First-principles data

r²SCAN gives a nanosheet of ZrV2Te6 [C2/m] (layer count 2) a calculated band gap Eg of 0.00 eV.

r2SCAN+SOC predicts that the (110) surface of WPd5Cu4 [P4/mmm] (slab thickness = 3.9 Å) has a N(E) within ~0.2 eV of EF of 0.676 states/eV per atom.

HSE06 gives Te-site I (next to 3 Pb and 3 Sn) in Pb3SnTe4 [R-3m] (sublattice concentration 1/16) a calculated width of the largest electronic gap close to EF of 0.744 eV and a calculated energy gap between occupied and unoccupied states of 0.000 eV.

r²SCAN predicts that N substituting for C (site 2 of 3) in Ti6C5F [C2/m] (1 in 20) has a substitutional energy of -1.83 eV.

HSE06 gives La2Pt3MnSi4 [P-4m2] a N(E) within ~0.4 eV of EF of 0.342 states/eV per atom, an electron spin polarization in an energy window around EF of -1.15 % and a largest local spin magnetic moment μ_spin of 4.212 μB.

HSE06 predicts that the (10-10) surface of Mg2PdGa3 [P63/mmc] (slab thickness = 9.0 Å) has a calculated band gap Eg of 0.00 eV.

HISS predicts that La3NbO7 [Cmcm] has a calculated width of the largest electronic gap close to EF of 5.234 eV and a calculated energy gap between occupied and unoccupied states of 5.234 eV. Measurements on La3NbO7 (phase not stated) find a band gap of 3.9 eV (powder).

HSE12 gives a neutral I vacancy defect (site 1 of 3) in ordered MgBr0.5I1.5 [Pm] (24-site supercell) a calculated width of the largest electronic gap close to EF of 2.275 eV, a calculated energy gap between occupied and unoccupied states of 1.465 eV, a cell spin magnetic moment of 1 μB and a largest local spin magnetic moment μ_spin of 0.043 μB.

r²SCAN predicts that As substituting for Te (site 1 of 5) in Pb6SnSe2Te5 [I4mm] (20% As) (remark: doubtful) has a cell spin magnetic moment of 0.229 μB and a largest local spin magnetic moment μ_spin of 0.143 μB.

HSE06 predicts that Ti7RhAl4C4 [C2/m] (small pair separation) (remark: doubtful: it includes the strain energy of another functional's geometry) has an energy of the pair relative to the two isolated defects of -0.959 eV.

HSE06 gives Ga-site Si in Sc2ZrGa2 [P4/mbm] (sublattice concentration 1/12) a N(E) within ~0.4 eV of EF of 0.856 states/eV per atom.

HSE06 predicts that a neutral Cu-on-Ga antisite (site 3 of 3) in Ca2Ni3CuGa4 [P-4m2] (30-atom supercell, referenced to the pure elements) (remark: doubtful: it includes the strain energy of another functional's geometry) has a formation enthalpy of 1.03 eV.

HSE06 gives the (100) surface of SrPtAgGa2 [P4/nmm] (slab thickness = 8.8 Å) an electron work function of 3.59 eV.

HSE06 gives Ba8As4SeS [F-43m] a crystal density of 3.998 g/cm^3, an average nearest-neighbor distance of 3.208 angstrom, a cell parameter a of 13.59 angstrom, an average distance between S and its 4 nearest neighbours of 3.161 angstrom and an average distance between Se and its 4 nearest neighbours of 3.223 angstrom.

HSEsol predicts that CoB [Cmcm] has a calculated band gap Eg of 0.00 eV. In experiments on CoB (Pnma), the band gap is 0 eV (a metal, no gap).

PBEsol+D3(BJ) predicts that a (10-10) film of NaSrBi (about 7 Å thick (on the ordered crystal's own axes)) has a calculated band gap Eg of 0.19 eV.

MACE-MPA-0 (machine-learned potential) predicts that Co-site Mn in Y2RuCo [P4/mmm] (sublattice concentration 1/8) has a substitutional energy of 0.43 eV.

PBEsol+DMFT predicts that the (001) surface of LaRhBN [P4/nmm] (slab thickness = 7.5 Å) has a largest long-lived d-shell local moment in the paramagnetic state of 0.000 μB, a max. instantaneous d moment of 1.222 μB and a quasiparticle mass enhancement 1/Z of 1.016.

HSE06+D3(BJ) predicts that In2Ga2SSe3 [P3m1] (remark: doubtful: it includes the strain energy of another functional's geometry) has a ΔHf of -0.61 eV per atom.

r²SCAN gives Na substituting for Li in LiLaC2N4 [P21/m] (1 in 4) a substitutional energy of 0.71 eV.

MACE-MPA-0 (machine-learned potential) gives a neutral I vacancy defect in Cs2TeI4 [I4/mmm] (28-atom supercell, referenced to the pure elements) a formation enthalpy of 1.56 eV.

HSE06 gives Al-site Zr in RuAl2 [Fddd] (sublattice concentration 1/16) (remark: doubtful: it includes the strain energy of another functional's geometry) a substitutional energy of 2.12 eV.

PET-OMat-S (machine-learned potential) predicts that the (001) surface of CsVS2 [C2/c] (slab thickness = 10.3 Å) has a surface energy γ of 0.57 J/m2.

r²SCAN predicts that a neutral Ga vacancy defect in Sc4AgZnGa2 [R-3m] (32-site supercell) has a mean radial shift ⟨Δr⟩ of the defect's first neighbours (negative if inward) of -0.067 angstrom and a maximum change in position of a host atom of 0.114 angstrom.

PBEsol predicts that the (010) surface of In4Sn5 [C2/m] (slab thickness = 7.2 Å) has an electron work function of 4.03 eV.

AM05 predicts that the (001) surface of orthorhombic antiperovskite Sr3SiO (slab thickness = 7.0 Å) has an ionization potential of 0.71 eV.

HISS gives Ti-site Mn in Ti4As3 [I-43d] (sublattice concentration 1/16) a N(E) within ~0.4 eV of EF of 0.112 states/eV per atom, an electron spin polarization in an energy window around EF of 29.26 %, a cell spin magnetic moment of 5.109 μB and a largest local spin magnetic moment μ_spin of 4.394 μB.

HSE06 gives neutral H at an interstitial site in ordered ZnSe0.125Te0.875 [P3m1] (48-atom supercell, referenced to the pure elements) (remark: doubtful: it includes the strain energy of another functional's geometry) a formation enthalpy of 2.49 eV.

HISS predicts that Al-site Cu (6-fold site) in sillimanite (Al2SiO5) (sublattice concentration 1/8) has a calculated width of the largest electronic gap close to EF of 4.312 eV, a calculated energy gap between occupied and unoccupied states of 3.305 eV, a cell spin magnetic moment of 2 μB and a largest local spin magnetic moment μ_spin of 1.226 μB. In experiments on undoped Al2SiO5 (Pnma), the band gap is 9.1 eV (single crystal, XPS valence edge plus core-level electron energy loss onset).

HSE06 predicts that a neutral N vacancy in Mo3Co2N [P4132] (24-atom cell) has a N(E) within ~0.4 eV of EF of 0.439 states/eV per atom, an electron spin polarization in an energy window around EF of -2.50 %, a cell spin magnetic moment of 15.69 μB and a largest local spin magnetic moment μ_spin of 2.158 μB.

WC gives L21 TiMn2Al (remark: doubtful) a magnetization M of 0.74 μB/atom.

r2SCAN+SOC predicts that the (100) surface of HfPtPdCu [I-4m2] (9.9 Å film) has a N(E) within ~0.2 eV of EF of 0.646 states/eV per atom.